hexagonal B$_{4}$N$_{3}$P (P$\bar{6}$m2, no. 187)
functional: MACE-MPA-0+D3(BJ) (machine-learned potential)
bulk modulus: 160 GPa

trigonal Co$_{8}$Nb$_{2}$TiW (P3m1, no. 156)
functional: SevenNet-0 (machine-learned potential)
bulk modulus: 213 GPa

TaNb6P7 (P-6m2)
functional: PET-MAD-S 1.6 (machine-learned potential)
bulk modulus: 170 GPa

trigonal AlGa$_{3}$In$_{2}$Sb$_{6}$ (P3m1, no. 156)
functional: PET-MAD-S 1.6 (machine-learned potential)
bulk modulus: 46 GPa

Ni2SSe (P3m1)
functional: SevenNet-0 (machine-learned potential)
bulk modulus: 79 GPa

PtCuAl (F-43m)
functional: PBE
bulk modulus: 128 GPa

zinc-blende GaSb
functional: PBEsol
bulk modulus: 52 GPa
observed: bulk modulus 57 GPa

Ba3ZrSn2O9 (P4/mmm)
functional: rigid-ion Morse (force field)
bulk modulus: 163 GPa

K4Cl3Br (Pmmm)
functional: MACE-MPA-0 (machine-learned potential)
bulk modulus: 18 GPa

trigonal Hg$_{2}$MgSeTe$_{2}$ (P3m1, no. 156)
functional: r²SCAN
bulk modulus: 42 GPa

Ga4P3N (P-43m)
functional: SevenNet-l3i5 (machine-learned potential)
bulk modulus: 86 GPa

monoclinic AsGa$_{4}$PSb$_{2}$ (Cm, no. 8)
functional: MACE-MPA-0 (machine-learned potential)
bulk modulus: 56 GPa

CdSe (Fm-3m)
functional: PET-OMAD-S (machine-learned potential)
bulk modulus: 66 GPa
observed: bulk modulus 74 GPa (6-coordinate, high-pressure phase)

AgHF2 (R-3m)
functional: r²SCAN
bulk modulus: 45 GPa

monoclinic Co$_{3}$GeNi$_{3}$Si$_{2}$ (Pm, no. 6)
functional: MACE-MPA-0 (machine-learned potential)
bulk modulus: 184 GPa

LiGaS2 (P3m1)
functional: MACE-MPA-0 (machine-learned potential)
bulk modulus: 45 GPa

rock-salt TiC (Fm-3m), on the lattice of TiN
functional: AM05
bulk modulus: 338 GPa
observed: unstrained TiC (Fm-3m): bulk modulus 240.1 GPa

CoNiGeSi (Pm)
functional: MACE-MPA-0 (machine-learned potential)
bulk modulus: 165 GPa

tetragonal InN$_{2}$Ti (P4/mmm, no. 123), same cell size and shape as HfTiN$_{2}$
functional: PET-OMat-S (machine-learned potential)
bulk modulus: 260 GPa

Mn2Fe5Ni (Amm2)
functional: MEAM (force field)
bulk modulus: 160 GPa

orthorhombic InN$_{7}$Sc$_{6}$ (Immm, no. 71)
functional: PET-MAD-S 1.6 (machine-learned potential)
bulk modulus: 195 GPa

trigonal CHfN$_{2}$Zr$_{2}$ (P$\bar{3}$m1, no. 164)
functional: PET-OMat-S (machine-learned potential)
bulk modulus: 229 GPa

cubic PbZrO3 (Pm-3m), started as Pmmm
functional: PBE
bulk modulus: 156 GPa
observed: PbZrO3 (Pbam): bulk modulus 102 GPa

tetragonal ClFLi$_{2}$ (P4/mmm, no. 123)
functional: PET-MAD-S 1.6 (machine-learned potential)
bulk modulus: 43 GPa

monoclinic Ge$_{2}$Ni$_{3}$PtSi$_{2}$ (Pm, no. 6)
functional: PET-OMat-S (machine-learned potential)
bulk modulus: 149 GPa

cubic MnZn (Pm$\bar{3}$m, no. 221)
functional: MACE-MPA-0 (machine-learned potential)
bulk modulus: 103 GPa

Sc2InGaO6 (R3)
functional: SevenNet-0 (machine-learned potential)
bulk modulus: 169 GPa

cubic NiSi$_{2}$ (Fm$\bar{3}$m, no. 225)
functional: PBEsol
bulk modulus: 159 GPa

hexagonal CuTe (P6$_{3}$/mmc, no. 194)
functional: rev-vdW-DF2
bulk modulus: 79 GPa

orthorhombic Ga (Cmce, no. 64)
functional: PBEsol
bulk modulus: 61 GPa
observed: bulk modulus 56.9 GPa (pseudotetragonal, 273 K)

cubic AlTi$_{3}$ (Fm$\bar{3}$m, no. 225)
functional: MACE-MPA-0 (machine-learned potential)
bulk modulus: 120 GPa
observed: AlTi3 (P63/mmc): bulk modulus 113 GPa

tetragonal CdLi$_{2}$SiTe$_{4}$ (I$\bar{4}$, no. 82)
functional: r²SCAN
bulk modulus: 28 GPa